Simulation summary

formula; symmetry; case; functional; remark; result; experiment
MgPt2Sc2; Immm; -; HSE06 hybrid DFT; doubtful: it includes the strain energy of another functional's geometry; heat of formation -1.13 eV per atom; -
hexagonal Si2W; P6222; under biaxial strain of +2% in the (10-10) plane, other dimensions fixed; r²SCAN+D3(BJ); -; calculated bandgap 0.16 eV; Si2W (hexagonal, P6222): band gap 0.4 eV (film, resistivity vs temperature)
cubic N4Si3; -; ε_[001] = +0.8%, uniaxial; PET-OMAD-S (machine-learned potential); -; atomic volume 8.3 Å3/atom; unstrained N4Si3 (P63/m): volume 10.42 Å³/atom (diffraction)
BiCa4ClTe2; I4/mmm; -; AK13; -; "mean electronic dielectric constant ε∞ 5.569; mean long-wavelength refractive index 2.360"; -